Computed values

Compound	Symmetry	System	measured	Method	Remark	Result
Fe5MnSe6	P-3m1	In substituting for Fe (site 2 of 3), 20% In-doped	-	PBE	-	N(E) within ~0.4 eV of EF 0.838 states/eV per atom; degree of spin polarisation around EF -9.57 %; total magnetic moment per cell 5.265 μ_B; largest atomic spin magnetic moment 3.207 μ_B
M'-TaYO4	-	-	volume 12.22 Å³/atom (diffraction)	PBE	-	mean atomic volume 12.6 Å^3/atom
SnTiSi2O8	P3m1	-	-	MS2	doubtful: it includes the strain energy of another functional's geometry	formation energy per atom -2.39 eV/atom
SnNiCoSi(110) slab	P4mm	9.1 Å thin film	-	PBEsol	doubtful: it includes the strain energy of another functional's geometry	surface energy 0.94 J/m^2
TiCl4	P2/c	-	-	vdW-DF-cx	-	calculated energy gap 2.41 eV
SnGaAg2(11-20) slab	P-6m2	8.1 Å thin film	-	PBE	doubtful	N(E) within ~0.2 eV of EF 0.422 states/eV per atom
YSi2	P6/mmm	(11-20) surface, 10.2 Å film	-	WC	doubtful: it includes the strain energy of another functional's geometry	surface energy 0.76 J/m^2
Ag2BaAs2	I4/mmm	-	a = 4.603, c = 10.867 Å (single crystal, 295 K, single-crystal and powder X-ray diffraction)	PBE	-	unit cell dimension a 4.586 angstrom; cell parameter along the c axis 11.40 angstrom; density ρ 6.965 g/cc; ⟨dNN⟩ 2.860 angstrom; mean interatomic distance between barium and its 16 nearest neighbouring atoms 3.580 angstrom
W2Hf2N5(010) slab	C2/m	6.4 Å thin film	-	rev-vdW-DF2	doubtful: it includes the strain energy of another functional's geometry	surface energy 1.73 J/m^2
ε-SnAg3(100) slab	-	9.8 Å thin film	-	LDA (VWN)	doubtful: it includes the strain energy of another functional's geometry	surface energy 0.93 J/m^2
Al4Sb2AsP	P-42m	-	-	PBEsol0	doubtful: it includes the strain energy of another functional's geometry	mixing enthalpy with respect to P-43m Al4As3P and P-43m Al4Sb3P 20.20 meV/atom
SrGaSiH	P3m1	(11-20) surface, 4.2 Å film	-	r2SCAN	-	surface energy 0.86 J/m^2
RuZrSr2O6	I4/m	-	-	MACE-MPA-0 (machine-learned potential)	-	mean atomic volume 13.5 Å^3/atom
LaNbO4	I41/a	(001) surface, 8.6 Å film	-	PBEsol	-	ionization energy 6.88 eV
Mo4Ta	-	(0001)-oriented film, approximately 14 Å thick, {111} in cubic notation, with niobium replacing the outermost molybdenum	-	PBEsol	-	N(E) within ~0.2 eV of EF 0.650 states/eV per atom
rock-salt HfN	Fm-3m	(001) surface, 9.0 Å film	-	PBE	doubtful: it includes the strain energy of another functional's geometry	surface energy 1.45 J/m^2